We ran DFT-LDA on AgCu₂SbSe₄ in I4̄2m (remark: doubtful: it includes the strain energy of another functional's geometry) and found that its heat of formation is -0.10 eV per atom.
We ran DFT-LDA on Cd₄Zn₄S₇Se in P3m1 and found that its heat of formation is -0.72 eV per atom.
When Cd₅S₂SeTe₂ in I4̄m2 is calculated with GGA-PBEsol, the heat of formation is -0.50 eV per atom.
We ran SevenNet-l3i5 (machine-learned potential) on Mg3HgSe4 in Cmmm and found that its heat of formation is -0.88 eV per atom.
When Sr₄TiSnO₈ in C2/m is calculated with GGA-PBEsol, the heat of formation is -2.84 eV per atom.
We ran GGA-PBEsol on BaRhCu₂ in R3̄m and found that its heat of formation is -0.05 eV per atom.
We ran DFT-LDA on In₅GaAs₃P₃ in P3m1 (remark: doubtful: it includes the strain energy of another functional's geometry) and found that its heat of formation is -0.21 eV per atom.
We ran r2SCAN meta-GGA on WS₂O in P6/mmm and found that its heat of formation is -0.84 eV per atom.
In the lab, V3B4 (Immm) shows a formation enthalpy of -486.6 kJ/mol (298 K). When V₃B₄ in Immm is calculated with r2SCAN+D3(BJ)-ATM, the heat of formation is -0.89 eV per atom.
Experimentally, Hf2Rh (Fd-3m) has a formation enthalpy of -201 kJ/mol (give or take 0.016). When Hf₂Rh in I4/mcm is calculated with revTPSS (remark: doubtful: it includes the strain energy of another functional's geometry), the heat of formation is -0.55 eV per atom.
We ran r2SCAN meta-GGA on Ag2Al2S2TeSe in P1 and found that its heat of formation is -0.74 eV per atom.
When Ti₅Ir in P4/mmm is calculated with vdW-DF3-opt2, the heat of formation is -0.32 eV per atom.
We ran HSE06 hybrid DFT on Ga₂Al₂PSb₂As in C2 and found that its heat of formation is -0.40 eV per atom.
We ran HSE06 hybrid DFT on P₂O₂Se in I4/mmm and found that its heat of formation is -0.05 eV per atom.
We ran mBEEF on K2YBiSe4 in P2/m and found that its heat of formation is -1.41 eV per atom.
We ran r2SCAN meta-GGA on AuCuIn2S4 in I-4 and found that its heat of formation is -0.53 eV per atom.